Computed values

[HSE06 hybrid DFT] CsGe in P-43n: calculated bandgap = 1.95 eV
[r2SCAN meta-GGA] cubic CuNiSc₂ in Fm3̄m, cubic: calculated bandgap = 0.00 eV
[HSE06 hybrid DFT] orthorhombic AgPb₂Te₄Y in Cmmm, orthorhombic: calculated bandgap = 1.36 eV
[HSE06 hybrid DFT] tetragonal BeIn₂Te₄ in I4̄, tetragonal: calculated bandgap = 1.76 eV
[HSE06+D3] Li2Pb2Te3 in R-3m: calculated bandgap = 1.61 eV
[r2SCANh] TlCuO in C2/c: calculated bandgap = 1.39 eV
[HSE06 hybrid DFT] orthorhombic AsCuS₂ in Pnma, orthorhombic: calculated bandgap = 1.05 eV
[r2SCAN+rVV10] monoclinic InSbTeZn in Cc, monoclinic: calculated bandgap = 0.74 eV
[HSE06+D3] Ga3W2Se7 in P-6: calculated bandgap = 1.73 eV
[HSE06 hybrid DFT] V2Ir2Ge9 in Imm2: calculated bandgap = 0.59 eV
[DD-r2SCANH with spin-orbit coupling] orthorhombic K₂S₂Te in Cmc2₁, orthorhombic: calculated bandgap = 2.14 eV
[HSE06 hybrid DFT] tetragonal BeTe₂Zn in I4̄2d, tetragonal: calculated bandgap = 2.81 eV
[HSE06 hybrid DFT] Rb2CdSnTe4 in I-42m: calculated bandgap = 1.51 eV
[DD-r2SCANH with spin-orbit coupling] InGa3O6 in Cm: calculated bandgap = 4.53 eV [experimental value: (In0.25Ga0.75)2O3 (alloy): band gap 4.55 eV (film)]
[HSE06 hybrid DFT] triclinic O₂₉Sc₆Si₁₀ in P1̄, triclinic: calculated bandgap = 6.48 eV
[r2SCAN+rVV10] hexagonal Ag₂Al₃Ca in P6/mmm, hexagonal: calculated bandgap = 0.00 eV
[r2SCAN meta-GGA] orthorhombic AgAs₂S₂Se₄TlZn₂ in I222, orthorhombic: calculated bandgap = 1.33 eV
[HSE06 hybrid DFT] monoclinic Ba₁₁FH₂₄KO₃OsRu₃ in Pm, monoclinic: calculated bandgap = 3.11 eV
[HSE06 hybrid DFT] orthorhombic zirconium(IV) nitride in Cmcm, orthorhombic: calculated bandgap = 0.70 eV [experimental value: Zr3N4 (cubic Th3P4 type, I-43d): band gap 1.6 eV (direct; spectroscopy combined with theory, soft X-ray spectroscopy)]
[HSE06 hybrid DFT] tetragonal thorium silicate in I4₁/a, tetragonal: calculated bandgap = 6.76 eV
[HSE06 hybrid DFT] K4Tl3Pd6Se12I in R3: calculated bandgap = 1.04 eV
[HSE06 hybrid DFT] GaAl4P5 in R3m: calculated bandgap = 2.58 eV
[r2SCAN meta-GGA] orthorhombic Hf₂O in Pnnm, orthorhombic: calculated bandgap = 0.00 eV
[HSE06 hybrid DFT] tetragonal Pt₂S₄Th in I4₁/a, tetragonal: calculated bandgap = 2.03 eV
[HSE06 hybrid DFT] trigonal Co₅Hf₄LiSb₄Te₂Ti in P3m1, trigonal: calculated bandgap = 0.33 eV
[DD-r2SCANH with spin-orbit coupling] cubic O₇Rh₂Zr₂ in Fd3̄m, cubic: calculated bandgap = 2.79 eV
[HSE06 hybrid DFT] orthorhombic CdGa₂N₄Si in Pmn2₁, orthorhombic: calculated bandgap = 3.25 eV
[HSE06 hybrid DFT] monoclinic ordered Sn₀.₇₅Ge₀.₂₅Se in Pm, monoclinic: calculated bandgap = 0.95 eV
[evGW0] cubic germanium nitride in I4̄3d, cubic: calculated bandgap = 3.86 eV
[r2SCAN meta-GGA] orthorhombic HfPRu in Pnma, orthorhombic: calculated bandgap = 0.00 eV [experimental value: HfPRu (P-62m): band gap 0 eV (a metal, no gap)]
[r2SCAN meta-GGA] Cu4Se5S in Pmmn: calculated bandgap = 0.00 eV
[HSEsol] orthorhombic Be₂N₃V in Cmc2₁, orthorhombic: calculated bandgap = 2.96 eV